Net moment: calculated and measured

GdNi5 (P6/mmm). In the lab it is 1.02 μB (saturation moment per atom, CaCu5 type, 1.4 K), 1.13 μB (saturation moment per atom), 1.087 μB (saturation moment per atom, polycrystal, 2 K, SQUID magnetometry up to 7 T) and 1.033 μB (saturation moment per atom). Calculations give 0.865 μB/atom with DFT-r2SCAN, 0.987 μB/atom with LDA+U and 1.373 μB/atom with DFT-PBEsol.

Cu3Au-type Ni3Pt. Experiment gives 0.415 μB (saturation moment per atom, Cu3Au type, 0 K, ordered state) and 0.38 μB (saturation moment per atom, Cu3Au type (L1_2), ordered, annealed, ordered; extrapolated to 0 K). Calculations give 0.712 μB/atom with DFT-r2SCAN, 0.711 μB/atom with DFT-HSE06 and 0.569 μB/atom with BLYP.

CeMn2Ge2 (I4/mmm). Measurements give 0.62 μB (saturation moment per atom, ThCr2Si2 type, powder, 4.2 K, at 20 kOe, Faraday method). Calculations give 0 μB/atom with DFT-r2SCAN and 0.779 μB/atom with DFT-PBEsol.

TbN (Fm-3m). Experiment gives 3.15 μB (saturation moment per atom, 0 K) and 4.25 μB (saturation moment per atom, low-temperature saturation moment). Calculations give 3.027 μB/atom with DFT-r2SCAN, 3.027 μB/atom with DFT-PBE and 3.036 μB/atom with DFT-PBEsol.